Computed values

Calculations on Ba3Si6N2O12 (P-3) with DFT-r2SCAN yield a unit-cell parameter a of 7.519 Å, a length of lattice vector c of 6.488 Å, a crystal density of 4.184 g/cm³, a mean nearest-neighbour (NN) spacing of 1.774 Å, a d$_{min}$(Si–first shell) of 1.589 Å and a maximum first-shell bond length around silicon of 1.734 Å. Experiment gives it a = 7.505, c = 6.47 Å.

With DFT-PBE, we obtain for B2 rhodium aluminide (No. 221) a formation energy from the elements of -1.05 eV/atom. Experiment gives it a formation enthalpy of -212.7 kJ/mol (powder, direct synthesis calorimetry).

Calculations on WReS$_{3}$Se (No. 8) with DFT-PBEsol yield a N(E) within ~0.4 eV of E$_{F}$ of 0.391 states/eV per atom.

With rigid-ion Morse (force field), we obtain for ScAlO$_{3}$ (scandium aluminate) (No. 155) (8 GPa) a cell volume per atom of 9.8 Å³/atom. As measured, ScAlO3 (Pnma) at ambient pressure has a volume of 9.30 Å³/atom (283 K, diffraction).

With DFT-PBEsol, we obtain for CsCl-type nickel monoaluminide a N(E) within ~0.2 eV of E$_{F}$ of 0.411 states/eV per atom, a mean carrier speed at the Fermi energy of 7.405 10⁵ m/s, an orientationally averaged unscreened plasma frequency of 7.269 eV and a product of resistivity and electron mean free path, averaged over directions of 7.242 10⁻¹⁶ Ω m².

With DFT-r2SCAN, we obtain for half-Heusler MgAuSn (F-43m) (remark: without LO-TO splitting) a highest phonon wavenumber at q = 0 (without LO–TO splitting) of 210 1/cm.

Calculations on 3C-SiC (F-43m) with DFT-PBE (remark: without LO-TO splitting) yield a highest phonon wavenumber at q = 0 (without LO–TO splitting) of 775 1/cm. Experiment gives it a highest zone-centre phonon of 797.5 cm⁻¹ (3C (zinc blende), 292 K, FTIR reflectance).

With SevenNet-l3i5 (machine-learned potential), we obtain for ScGa$_{2}$AlO$_{6}$ (No. 146) (R3-ordered, unlike-pair fraction 23%) a cell volume per atom of 10.2 Å³/atom.

Calculations on AgBiO$_{2}$ (No. 99) with DFT (LDA) yield a cell volume per atom of 14.4 Å³/atom.

Calculations on TiMoS$_{2}$Se$_{2}$ (No. 156) with PBE+D3(BJ) yield a cell volume per atom of 19.0 Å³/atom.

Calculations on Al2PAs (P3m1) (-1% biaxial strain in the (0001) plane) with DFT (LDA) yield a unit-cell parameter a of 3.872 Å, a length of lattice vector c of 19.26 Å, a crystal density of 3.185 g/cm³, a mean nearest-neighbour (NN) spacing of 2.370 Å, a d$_{min}$(Al–first shell) of 2.352 Å and a maximum first-shell bond length around aluminum of 2.431 Å.

With PET-OMat-S (machine-learned potential), we obtain for LaTaO$_{4}$ (lanthanum tantalate) (No. 13) (+0.5% strain applied along the [001] axis) (remark: without LO-TO splitting) a highest phonon wavenumber at q = 0 (without LO–TO splitting) of 766 1/cm. In the lab, unstrained LaTaO4 (P21/c) shows a highest zone-centre phonon of 832 cm⁻¹ (polycrystal, 97.5% dense, infrared reflectivity fit).

Calculations on Sc2OSeTe (Cm) with MACE-MPA-0 (machine-learned potential) (remark: doubtful: the cells may differ in a second way, such as a distortion that only some of them made, so their differences needn't come from the stated change) yield a Hill shear modulus of 32.27 GPa, a Young's modulus (Voigt–Reuss–Hill average) of 83.67 GPa, a ΔE vs. R3m order of -0.154 meV per atom, a Poisson's ratio from the Hill-averaged bulk and shear moduli of 0.296, a longitudinal wave speed c$_{L}$ in a polycrystal of 4.687 km/s and a v$_{t}$ (polycrystal) of 2.522 km/s.

With PBEsol+U, we obtain for BaCaHf2O6 (Fm-3m) (remark: without LO-TO splitting) a highest phonon wavenumber at q = 0 (without LO–TO splitting) of 853 1/cm.

With GW (G₀W₀@PBE), we obtain for KNaLi2Se2 (P4mm) (-2% biaxial strain in the (001) plane) a calculated smallest direct gap of 3.622 eV.

With PET-OMat-S (machine-learned potential), we obtain for NaCd$_{13}$ (No. 226) a Hill shear modulus of 6.32 GPa, a Young's modulus (Voigt–Reuss–Hill average) of 17.95 GPa, a C11 of 58.81 GPa, a C12 of 26.56 GPa, a C44 of 2.97 GPa and a Poisson's ratio from the Hill-averaged bulk and shear moduli of 0.420.